## UN2 (Fm-3m), no spin
r2SCAN+rVV10 results
volume per atom: 12.1 Å^3/atom
experiment: UN2 (Fm-3m): volume = 12.48 Å³/atom (diffraction)

## HfBe (Pm3̄m)
r2SCAN+rVV10 results
volume per atom: 15.0 Å^3/atom

## ScAl2Te4 (R-3m)
r2SCAN+rVV10 results
volume per atom: 31.0 Å^3/atom

## strontium fluoroiodide (P4/nmm)
DFT-r2SCAN results
volume per atom: 27.7 Å^3/atom

## BaLu₄Rh₅ (P4/mmm)
DFT-PBE results
volume per atom: 20.3 Å^3/atom

## Nb₂Bi₂N (P3̄m1)
DFT-r2SCAN results
volume per atom: 21.2 Å^3/atom

## AcPd2Al (Pnma)
DFT-r2SCAN results
volume per atom: 21.3 Å^3/atom

## Rb₂PoI₆ (Fm3̄m)
r2SCAN+rVV10 results
volume per atom: 44.5 Å^3/atom

## Ac2BiI2 (R-3m)
optB86b-vdW results
volume per atom: 43.0 Å^3/atom

## Zr₂RuPdP₂ (P2₁/m)
DFT-r2SCAN results
volume per atom: 15.6 Å^3/atom

## NaReN₂ (P6₃/mmc)
DFT-r2SCAN results
volume per atom: 10.6 Å^3/atom

## YGeBr2Cl3 (P21/m)
r2SCAN+D4 results
volume per atom: 29.5 Å^3/atom